Calculated properties

compound; space group; case; functional; remark; result; observed
orthorhombic Sc2TiMg; Pmm2, #25; at a pressure of 8 GPa; PBEsol; -; V/N 19.0 Å^3/atom; -
β-tin elemental silicon; -; +4.5% [110] uniaxial strain, lateral dimensions fixed; MACE-MPA-0 (machine-learned potential); without LO-TO splitting; highest optical phonon frequency at Γ 217 cm-1; unstrained Si (diamond, Fd-3m): highest zone-centre phonon = 520.2 cm⁻¹ (single crystal, 298 K, Raman scattering)
tetragonal NbW2; I4/mmm, #139; fixed W2Mo cell; PBEsol; -; "mean nearest-neighbour distance 2.710 Å; average of the 8 shortest interatomic distances from the Nb site 2.738 Å"; -
trigonal InCuNi; P3m1, #156; at a pressure of 15 GPa; PBEsol; -; volume change -8.450 %; -
cubic ScGe2TaO6; Fm-3m, #225; -; LDA; -; effective mass of electrons 0.28 m₀; -
tetragonal MoWO6; P4mm, #99; -2.4% equibiaxial strain in (001); PET-OMat-S (machine-learned potential); without LO-TO splitting; highest optical phonon frequency at Γ 1041 cm-1; -
zinc blende aluminium nitride; -; -; PBE; -; V/N 10.7 Å^3/atom; AlN (P63mc): volume = 10.43 Å³/atom (diffraction)
Cd5HgTe6; P3m1; -; Stillinger-Weber (force field); without LO-TO splitting; highest optical phonon frequency at Γ 203 cm-1; -
orthorhombic GaIn3PSb2As; Pmm2, #25; -; PET-OMat-S (machine-learned potential); -; lowest zone-center optical phonon frequency (negative if imaginary) 42.99 cm-1; -
trigonal GaInPSb; P3m1, #156; under biaxial strain of +2.4% in the (0001) plane, other dimensions fixed; MACE-MPA-0+D3(BJ) (machine-learned potential); without LO-TO splitting; highest optical phonon frequency at Γ 313 cm-1; -
hexagonal Ba2CsAsBr2; P-6m2, #187; -; PBEsol; -; ΔH_f -1.66 eV per atom; -
trigonal MnAuK2Cl6; P-3m1, #164; -; PBE; -; "D_calc 3.281 g cm⁻³; mean nearest-neighbour distance 2.674 Å; unit cell dimension a 7.029 Å; length of lattice vector c 6.419 Å; average of the 12 shortest interatomic distances from the K site 3.666 Å"; -